First-principles data

| Compound | Symmetry | System | experimental value | Functional | Volume [Å³/atom] |
|---|---|---|---|---|---|
| VNbC2 | Pmm2, No. 25 | - | - | optB86b-vdW | 10.5 |
| K2TlInCl8 | I-4 | at 1 GPa | - | DFT (PBEsol) | 28.1 |
| TaSe2H | R3m | - | - | HSE06+D3 | 16.9 |
| Sn5Si3 | Amm2 | - | - | HISS | 28.4 |
| Ta2HfW3 | Cmmm | - | - | MACE-MPA-0 (machine-learned potential) | 17.5 |
| LuTaO4 | Cmc21, No. 36 | - | LuTaO4 (P2/c): volume = 11.92 Å³/atom (diffraction) | HSE06 hybrid DFT | 13.1 |
| MgTaRh2 | P4/mmm, No. 123 | - | - | r2SCAN meta-GGA | 15.6 |
| Ba4PtP | P2/m, No. 10 | - | - | HSE06 hybrid DFT | 48.8 |
| Cd4ZnSeTe4 | I-4m2 | - | - | SOGGA | 31.3 |
| TiOs2Pb | Fm-3m, No. 225 | - | - | DFT-LDA | 15.6 |
| SrGa2Te4 | Cccm | - | volume = 32.54 Å³/atom (diffraction) | r2SCAN meta-GGA | 33.8 |
| Cr4NiGaS8 | F-43m | - | - | DFT (PBEsol) | 16.4 |